{"formula": "Ca3Zn3Ga2", "sg": "Cmcm", "xc": "r2SCAN, for the best-conducting or the mean polarisation", "remark": "above a zero of ε1 at 1.48 eV that is too damped to count", "energy of the lowest plasmon for the best-conducting or the mean polarisation [eV]": 12.40}
{"formula": "R-Nb2O5", "sg": "C2/m", "xc": "r2SCANh", "calculated least direct gap [eV]": 4.26, "calculated band gap with spin-orbit coupling [eV]": 3.60, "density [g/cm³]": 4.53, "energy above competing phases [meV/atom]": -74, "lab value": "Nb2O5 (orthorhombic, Pbam): band gap = 3.5 eV; Nb2O5 (phase not stated): band gap = 3.49 eV, density = 4.47 g/cm³ (given as specific gravity)"}
{"formula": "orthorhombic Ge₄Ni₄Sc₃", "sg": "Immm", "case": "(0 0 1) slab, no spin", "xc": "DFT-r2SCAN", "surface energy [J/m²]": 1.57}
{"formula": "YbHg2", "sg": "P6/mmm", "xc": "DFT-r2SCAN", "volume [Å³ per atom]": 24.4, "lab value": "YbHg2 (P-3m1): volume = 24.45 Å³/atom (diffraction)"}
{"formula": "SmThN2", "sg": "R-3m", "xc": "DFT-r2SCAN", "bulk modulus [GPa]": 168}
{"formula": "monoclinic Na₂P₄Sr₃", "sg": "P2₁/c", "xc": "r2SCAN+rVV10", "magnetic moment [μB per atom]": 0.00}
{"formula": "orthorhombic InNOZn", "sg": "Pmc2₁", "xc": "Boltzmann equation in r2SCAN", "share of the lattice thermal conductivity that is tunnelling between modes at 300 K by the Boltzmann equation in r2SCAN [%]": 0.42, "ratio of the best direction's lattice thermal conductivity to the worst's at 300 K by the Boltzmann equation in r2SCAN": 1.48, "lattice thermal conductivity in its worst direction at 300 K by the Boltzmann equation in r2SCAN [W/(m K)]": 23.37, "mean width of the phonons, as a share of their frequency, at 300 K by the Boltzmann equation in r2SCAN [%]": 0.97, "mean lattice thermal conductivity at 300 K by the Boltzmann equation in r2SCAN [W/(m K)]": 27.62}
{"formula": "tetragonal ordered Mg₀.₄Cd₀.₂Zn₀.₄Te", "sg": "I4̄m2", "xc": "Boltzmann equation in r2SCAN+rVV10", "share of the lattice thermal conductivity that is tunnelling between modes at 300 K by the Boltzmann equation in r2SCAN [%]": 2.10, "ratio of the lattice thermal conductivity in r2SCAN with dispersion forces at 300 K in the best direction to that in the worst": 1.71, "lattice thermal conductivity in r2SCAN with dispersion forces at 300 K in the worst direction [W/(m K)]": 3.79, "mean width of the phonons, as a share of their frequency, in r2SCAN with dispersion forces at 300 K [%]": 1.2, "mean lattice thermal conductivity at 300 K by the Boltzmann equation in r2SCAN [W/(m K)]": 5.57}
{"formula": "orthorhombic Fe₅Pt₃", "sg": "Cmmm", "xc": "r2SCAN+DMFT at 600 K with a fixed double counting, paramagnetic, with an assumed rate for phonons", "resistivity at 600 K by DMFT [μΩ cm]": 83, "Seebeck coefficient at 600 K by DMFT [μV/K]": -7.4}
{"formula": "tetragonal ordered Sc₃.₅In₁.₅N", "sg": "I4/mmm", "case": "temperature: 300", "xc": "DFT-HSE06", "share of the heat-carrying phonons' scattering that is by four-phonon collisions at 300 K by the Boltzmann equation in HSE06 [%]": 5.3, "free path beyond which half of the heat is carried at 300 K by the Boltzmann equation in HSE06 [nm]": 62.4}
{"formula": "orthorhombic Nb₄SiTe₄", "sg": "Pbam", "xc": "r2SCAN+rVV10", "density [g/cm³]": 6.39, "energy above competing phases [meV/atom]": -98, "cohesive energy [eV/atom]": 5.37, "states at Fermi level [per eV per atom]": 0.13}
{"formula": "tetragonal B₂Nb₃", "sg": "P4/mbm", "xc": "r2SCAN+rVV10", "bulk modulus [GPa]": 249}
{"formula": "Heusler MnNi₂Sb", "sg": "Fm3̄m", "xc": "DFT-r2SCAN", "magnetic moment [μB per atom]": 1.08, "lab value": "saturation moment per atom = 0.88 μB (L21, spontaneous magnetisation at 4.2 or 5 K)"}
{"formula": "metacinnabar (mercury sulfide)", "xc": "DFT-r2SCAN", "formation energy [eV per atom]": -0.21, "lab value": "formation enthalpy = -54 kJ/mol (black, cubic, 298 K)"}
{"formula": "Ba3IrN3", "sg": "P63/m", "case": "(0001) surface", "xc": "r2SCAN+rVV10", "surface energy [J/m²]": 0.64}
{"formula": "trigonal Au₆Bi₂Ca", "sg": "P3m1", "xc": "DFT-r2SCAN", "magnetic moment [μB per atom]": 0.00}
{"formula": "monoclinic FeLi₁₁O₂₈W₇", "sg": "Cm", "xc": "r2SCAN+U", "density [g/cm³]": 5.33, "energy above competing phases [meV/atom]": 25}
{"formula": "tetragonal NbO₆RuSr₂", "sg": "I4/m", "xc": "DFT-r2SCAN", "magnetic moment [μB per atom]": 0.10}
{"formula": "tetragonal HgLiO₄V", "sg": "P4̄2₁m", "case": "(0 0 1) slab", "xc": "r2SCAN+rVV10", "ionization energy [eV]": 7.24}
{"formula": "AgCu2PS4", "sg": "Pmn21", "xc": "DFT-r2SCAN", "shear modulus [GPa]": 28, "Young's modulus [GPa]": 75}
{"formula": "Al4Te3S", "sg": "P63mc", "xc": "r2SCAN+rVV10", "shear modulus [GPa]": 17, "Young's modulus [GPa]": 42}
{"formula": "orthorhombic Ni₂Zn₃Zr", "sg": "Imm2", "case": "spin-orbit: if heavy", "xc": "phonons alone in r2SCAN, at 300 K", "phonon-limited resistivity at 300 K [μΩ cm]": 31.81, "mean free path of electrons at 300 K in r2SCAN, with any correction for spin-orbit coupling [nm]": 11.2}
{"formula": "tetragonal Ga₁₆Pd₃Y₄", "sg": "P4/mmm", "case": "wavelength: 633, thickness: 10", "xc": "DFT-PBEsol", "least plasma energy over polarisations [eV]": 2.48, "ratio of the second-greatest to the greatest of the three principal plasma energies": 1, "reflectance at 633 nm [%]": 64, "plasmonic quality −ε1/ε2 at 633 nm": 0.15, "lightness L*": 84, "redness a*": 0.00}
{"formula": "orthorhombic CuEr₂RbS₄", "sg": "Cmcm", "xc": "DFT-r2SCAN", "density [g/cm³]": 5.56, "energy above competing phases [meV/atom]": -20}
{"formula": "trigonal AgErTe₂", "sg": "P3m1", "case": "temperature: 300", "xc": "r2SCAN+rVV10", "lattice thermal conductivity in its best direction at 300 K by the Boltzmann equation in r2SCAN [W/(m K)]": 0.96, "mean lattice thermal conductivity with one isotope of each element at 300 K by the Boltzmann equation in r2SCAN [W/(m K)]": 0.85, "share of the heat-carrying phonons' scattering that is by four-phonon collisions at 300 K by the Boltzmann equation in r2SCAN [%]": 28.0, "free path beyond which half of the heat is carried at 300 K by the Boltzmann equation in r2SCAN [nm]": 30.7, "lattice thermal conductivity along a at 300 K by the Boltzmann equation in r2SCAN [W/(m K)]": 0.96, "lattice thermal conductivity along b at 300 K by the Boltzmann equation in r2SCAN [W/(m K)]": 0.96}
{"formula": "orthorhombic barium disilicate", "xc": "a photodiode's simulation (drift-diffusion, with HSE06's gap and AMSET on r2SCAN's bands)", "remark": "for evenly absorbed light, since the calculation absorbs none", "photodiode bandwidth [GHz]": 0.09, "saturation current density [A/cm²]": 18.0}
{"formula": "CuInSnSe4", "sg": "I-4", "xc": "r2SCAN+rVV10", "density [g/cm³]": 5.52, "energy above competing phases [meV/atom]": 14, "cohesive energy [eV/atom]": 3.49, "lab value": "CuInSnSe4 (tetragonal): density = 5.58 g/cm³ (calculated from X-ray cell)"}
{"formula": "orthorhombic O₆PbPd₃", "sg": "Cmmm", "xc": "DFT-r2SCAN", "remark": "the magnetic order is undecided", "largest atomic moment [μB]": 0.08, "magnetisation [T]": 0.05, "size of the spin polarisation at Fermi level [%]": 16, "lead of parallel spins over the best other order [meV per magnetic atom]": 2}
{"formula": "tetragonal ZrSiS (zirconium silicon sulfide)", "sg": "P4/nmm", "xc": "DFT-r2SCAN", "width of the hyperbolic range of photon energy [eV]": 0.34, "chroma C*": 3, "lightness L*": 72.6, "redness a*": -1, "yellowness b*": 2, "least plasma energy over polarisations [eV]": 1.07}
{"formula": "Tb2PbTe", "sg": "R-3m", "xc": "DFT-HSE06", "formation energy [eV per atom]": -1.17}
{"formula": "hexagonal YSF (yttrium fluorosulfide)", "sg": "P6₃/mmc", "xc": "r2SCAN+rVV10", "density [g/cm³]": 3.96, "energy above competing phases [meV/atom]": 66, "cohesive energy [eV/atom]": 6.09, "lab value": "density = 3.93 g/cm³ (hexagonal β, 293 K, directly measured, not X-ray, direct density measurement)"}
{"formula": "YPd2Al", "sg": "P63/mmc", "xc": "DFT-r2SCAN", "volume [Å³ per atom]": 18.7}